crystal	symmetry	system	experimental value	method	computed smallest direct gap [eV]
MgSn3Cd2O6	P4mm	at 1.5 GPa	-	PBE+D3(BJ)	0.831
Ba2Al4AsP3	P21	under uniaxial strain of -1.5% in the [100] direction	-	HSE	1.651
GeH2	P43212	-	-	vdW-DF-C09	1.434
NaLiCu2Te2	P-3m1	-	-	GGA-PBE	0.820
GeBiInTe4	-	isolated sheet, in-plane strain: +1%, biaxial	-	PBE0	1.707
Sn2ZrTiO6	P4mm	-	-	GGA-PBE	1.625
NaTlO	P63mc	(0001) biaxial strain, ε = +0.5%	-	PBE0@PBE	3.395
w-BN	P63mc	-	BN (hexagonal layered, P63/mmc): smallest direct gap 6.36 eV (film, 300 K, photocurrent excitation spectroscopy)	HSE	9.967